{"formula": "Ga2NP", "sg": "P-4m2", "case": "C-for-N substitution, 1/8 substitution", "xc": "PBE+D4", "remark": "doubtful: it includes the strain energy of another functional's geometry", "substitution energy [eV]": 2.1}
{"formula": "Al2InAs3", "sg": "Cmc21", "xc": "DFT-PBEsol", "calculated band gap [eV]": 1.1}
{"formula": "BiSeI (bismuth selenide iodide)", "sg": "Pnma", "xc": "rev-vdW-DF2", "E_f [eV atom⁻¹]": -0.6, "experiment": "formation enthalpy = -102.7 kJ/mol (powder, 298 K, EMF of concentration cells)"}
{"formula": "alpha-disodium molybdate", "xc": "mBJ", "calculated largest Eg near the Fermi energy [eV]": 5.094, "calculated highest occupied to lowest unoccupied eigenvalue gap [eV]": 5.094, "experiment": "optical gap = 4.57 eV (absorption edge from [F(R)hv]^2 plot, UV-Vis diffuse reflectance)"}
{"formula": "Ga4Al2P3As3", "sg": "Cm", "xc": "DFT-PBE", "lattice parameter a [Å]": 14.75, "length of lattice vector b [Å]": 3.968, "unit-cell edge length c [Å]": 9.472}
{"formula": "LiPSe2", "sg": "Cc", "xc": "PET-MAD-S 1.6 (machine-learned potential)", "E_f [eV atom⁻¹]": -0.6}
{"formula": "Li2TiF6", "sg": "P42/mnm", "case": "Bi substituting for Ti, 1 in 4", "xc": "r²SCAN+rVV10", "substitution energy [eV]": 8.2}
{"formula": "Al3Ta3N8", "sg": "Pm", "case": "neutral missing N atom (site 8 of 8), calculated in a cell of 42 atoms", "xc": "DFT-PBEsol", "remark": "doubtful: the moment doesn't fit the electron count, so bands are partly filled on this k-mesh", "M_tot per cell [Bohr magnetons]": 0.823, "maximum site-projected spin moment [Bohr magnetons]": 0.045}
{"formula": "omega-phase titanium (11-20)", "case": "film 6.9 angstroms in thickness", "xc": "DFT (LDA)", "work function [eV]": 4.4, "experiment": "Ti (hcp, P63/mmc): work function = 4.33 eV"}
{"formula": "ordered Hf0.5Zr0.5PI0.5Cl0.5", "case": "2D sheet", "xc": "DFT-PBE", "EA [eV]": 4.4}
{"formula": "ordered Ge0.5Si0.5O2 (001)", "sg": "P2/c", "case": "film 7.0 angstroms in thickness", "xc": "HSE06@PBE", "calculated band gap [eV]": 4.8}
{"formula": "SrCeO3 (strontium cerium oxide)", "sg": "P3m1", "case": "neutral missing Sr atom, -1.5% biaxial strain in the (0001) plane of the ordered structure, 45-atom supercell", "xc": "PBE0", "calculated largest Eg near the Fermi energy [eV]": 2.232, "calculated highest occupied to lowest unoccupied eigenvalue gap [eV]": 0.954, "M_tot per cell [Bohr magnetons]": 2, "maximum site-projected spin moment [Bohr magnetons]": 0.545}
{"formula": "HfTaC2", "sg": "R-3m", "xc": "DFT-PBEsol", "lattice parameter a [Å]": 3.190, "unit-cell edge length c [Å]": 15.68, "density [g cm⁻³]": 13.82, "mean NN distance [Å]": 2.244, "minimum atomic pair distance r_min [Å]": 2.230, "experiment": "Ta0.5Hf0.5C (alloy, rock salt, Fm-3m): density = 13.6 g/cm³ (X-ray diffraction)"}
{"formula": "MgRuSn4", "sg": "I4/mcm", "xc": "DFT-r2SCAN", "DOS within ~0.4 eV of EF [states/eV per atom]": 0.194}
{"formula": "geversite (platinum diantimonide)", "case": "Bi-for-Sb substitution, x_Bi = 12.5%", "xc": "DFT-PBE", "DOS within ~0.4 eV of EF [states/eV per atom]": 0.234}
{"formula": "beta-cobalt metal (110)", "case": "film 6.1 angstroms in thickness", "xc": "PET-OMat-S (machine-learned potential)", "surface energy γ [J m⁻²]": 2.5, "experiment": "Co (Fm-3m): mean surface energy = 2.282 J/m² (high temperature, near melting point)"}
{"formula": "2H-tin(IV) sulfide", "case": "Ga-for-Sn substitution, 1/9 substitution", "xc": "SevenNet-0+D3(BJ) (machine-learned potential)", "substitution energy [eV]": 0.2}
{"formula": "ordered NbAs0.25P0.75", "sg": "C2", "case": "Hf-for-Nb substitution (site 2 of 3), x_Hf = 6.25%", "xc": "DFT-PBEsol", "DOS within ~0.4 eV of EF [states/eV per atom]": 0.315}
{"formula": "rock-salt tin monotelluride (001)", "sg": "Fm-3m", "case": "film 9.4 angstroms in thickness", "xc": "WC", "remark": "doubtful: it includes the strain energy of another functional's geometry", "surface energy γ [J m⁻²]": 0.3}
{"formula": "BiSb3O4Br4", "case": "2D sheet", "xc": "WC", "remark": "doubtful", "IP [eV]": 6.6}
{"formula": "Ti3Al5", "sg": "Pmmm", "xc": "DFT-PBE", "DOS within ~0.4 eV of EF [states/eV per atom]": 0.593}
{"formula": "ordered Nb3Al0.5In0.5", "sg": "Pm-3", "case": "neutral Nb-on-In antisite, calculated in a cell of 32 atoms", "xc": "rSCAN", "DOS within ~0.4 eV of EF [states/eV per atom]": 1.137}
{"formula": "ordered Sr0.5Ca0.5ZrNb2O8", "sg": "C2", "xc": "MACE-MPA-0 (machine-learned potential)", "E_f [eV atom⁻¹]": -3.0}
{"formula": "ordered Ti0.5Zr0.5SiO4", "sg": "I-4", "xc": "HSEsol", "calculated band gap [eV]": 4.0}